DFT results

r2SCAN predicts that the (100) surface of AgCd2GaS4 in I-42m (14.4 Å film) has a theoretical band gap of 1.5 eV. Experimentally, bulk AgCd2GaS4 (Pmn21) has a band gap of 2.28 eV (single crystal, 297 K, optical absorption edge). r2SCAN predicts that the (100) face of tetragonal mercury zinc telluride HgZn2Te3 in I-4m2, #119 (film thickness 6.6 Å) has a theoretical band gap of 1.5 eV. HSEsol gives monoclinic SrBiO2Br in P2_1/m, #11 a theoretical band gap of 4.5 eV. HSE06 predicts that the (100) face of monoclinic Fe-Ga compound Fe5Ga in C2/m, #12 (film thickness 13.8 Å) has a theoretical band gap of 0.0 eV.